BiInSb₂S₆ (Cm, #8) (at 8 gigapascals) was studied in PBEsol+D3(BJ), where its volume equals 20.1 Å³/atom.

Within LDA, the francium cesium silver fluoride Fr₂CsAgF₆ (Fm-3m, #225) is found to have a density of states within about 0.2 eV of the Fermi level of 0.894 states/eV per atom.

Within PBEsol, the ytterbium lutetium scandium oxide Yb₆LuScO₂ (Fm-3m, #225) is found to have a density of states within about 0.2 eV of the Fermi level of 1.155 states/eV per atom, a shear modulus (Hill average) of 30.56 GPa, a Young's modulus (Hill average) of 77.01 GPa, an elastic constant C11 of 75.45 GPa, an elastic constant C12 of 42.40 GPa and an elastic constant C44 of 46.08 GPa.

MgTa2O6 (P42/mnm) (+1.5% biaxial strain in the (001) plane) was studied in r2SCAN, where its volume equals 11.6 Å³/atom. Measurements on unstrained MgTa2O6 (P42/mnm) find a volume of 11.38 Å³/atom (diffraction).

the barium calcium oxide BaCa₂O₃ (Immm, #71) was studied in HSE06, where its lowest optical phonon at the zone centre (negative if imaginary) equals -84.19 cm⁻¹.

Within r²SCAN+D3(BJ), Pt₂RhCu₃ intermetallic (P4/mmm, #123) is found to have a volume of 13.0 Å³/atom.

Within PBEsol, MgCdZn2Te4 (P-42m) is found to have a volume of 30.7 Å³/atom.

Within HSE06, nickel disilicide (Fm-3m, #225) ((110) plane strained biaxially by -1.5%) is found to have a density of states within about 0.2 eV of the Fermi level of 0.234 states/eV per atom, a mean Fermi velocity of 7.358 10⁵ m/s, an energy relative to the unstrained cell of 3.395 meV/atom and a mean in-plane stress, positive in tension of -3.279 GPa.

Sc₂RuNi intermetallic (Fm-3m, #225) was studied in PBEsol, where its formation energy equals -0.55 eV/atom.

NbAuAl₂ intermetallic (P4/mmm, #123) ((100) plane strained biaxially by +1%) was studied in r2SCAN (remark: without LO-TO splitting), where its highest zone-center phonon frequency equals 327 cm-1.

Ti3Fe2In (P4/mmm) was studied in MACE-MPA-0 (machine-learned potential), where its highest zone-centre vibration of the computed cell equals 315.3 cm⁻¹.

Within r²SCAN+SOC, antiperovskite Sc₃InN (Pm-3m, #221) (under uniaxial strain of -1.2% in the [110] direction) is found to have a density of states within about 0.2 eV of the Fermi level of 0.470 states/eV per atom, an energy relative to the unstrained cell of 1.717 meV/atom and a uniaxial stress, positive in tension of -2.648 GPa.

Within r2SCAN, Cu₂HgPbS₂Se₂ (Fmm2, #42) is found to have a density of 6.595 g/cm³, a mean distance to the nearest neighbour of 2.403 Å, a lattice constant a of 8.114 Å, a lattice constant b of 8.172 Å, a lattice constant c of 11.50 Å and a mean distance from the Pb site to its 4 nearest neighbours of 2.670 Å.

Within PBEsol, BaCaMg intermetallic (I4mm, #107) (remark: without LO-TO splitting) is found to have a highest zone-center phonon frequency of 181 cm-1.

the strontium rhodium boride SrRh₂B₂ (Fddd, #70) was studied in AM05, where its calculated band gap equals 0.00 eV.

the potassium cadmium indium telluride KCd₂InTe₄ (I-42m, #121) was studied in r2SCAN, where its mean electron effective mass equals 0.13 m_e.

B3GaN4 (P3m1) was studied in r²SCAN+D4, where its mean electron effective mass equals 1.29 m_e.

Within MACE-MPA-0 (machine-learned potential), Na₂SrGeCl₆ (R3, #146) is found to have a volume of 28.0 Å³/atom.

Within rMS-RPBEl, HfIrAuIn intermetallic (F-43m, #216) is found to have a volume of 17.9 Å³/atom.

ScNiPdIn intermetallic (F-43m, #216) was studied in PBEsol, where its transverse speed of sound in a polycrystal equals 2.347 km/s and its elastic Debye temperature equals 311.6 K.

Within rev-vdW-DF2+U, ZrTiGe₂O₈ (Immm, #71) (at 5 gigapascals) is found to have a volume of 10.6 Å³/atom.

Within SG4, NbRhCo₂ intermetallic (P4/mmm, #123) is found to have a calculated band gap of 0.00 eV.

Within HSE06, CoNiCuIn intermetallic (Pmmm, #47) is found to have a density of states within about 0.4 eV of the Fermi level of 0.325 states/eV per atom, a spin polarisation near the Fermi level of -0.73 %, a highest zone-centre vibration of the computed cell of 239.8 cm⁻¹ and a largest spin moment on one atom of 2.005 μB.

Within DD-RSH-CAM, the copper aluminum tin selenide CuAlSnSe₄ (I-4, #82) is found to have a calculated smallest direct gap of 2.131 eV.

the cesium rubidium palladium selenide Cs₃RbPd₂Se₄ (C2, #5) was studied in vdW-DF3-opt2, where its volume equals 31.1 Å³/atom.

Sc₂IrAg intermetallic (Fm-3m, #225) was studied in r2SCAN, where its volume equals 18.0 Å³/atom.

Within PET-MAD-S 1.6 (machine-learned potential), cubic antiperovskite Ca₃AuN (under uniaxial strain of -1.2% in the [001] direction) is found to have an energy relative to the unstrained cell of 1.016 meV/atom and a uniaxial stress, positive in tension of -1.218 GPa.

Within AM05+SOC, In4SbAs3 (Pm-3m) is found to have a density of states within about 0.2 eV of the Fermi level of 0.589 states/eV per atom.

the tantalum palladium antimonide Ta₂PdSb₃ (P-4m2, #115) was studied in AM05, where its formation energy equals -0.16 eV/atom.

SnSi₆C (Pm, #6) ((100) plane strained biaxially by -2.25%) was studied in PBEsol, where its volume equals 17.7 Å³/atom.

Al2SeSBr2 (P-1) was studied in r²SCAN+D3(BJ)-ATM (remark: doubtful), where its hole mass (harmonic mean over directions) equals 1.171 m_e.

Ni₃FeAl₄ intermetallic (P4/mmm, #123) was studied in HSE12s, where its bulk modulus equals 178 GPa.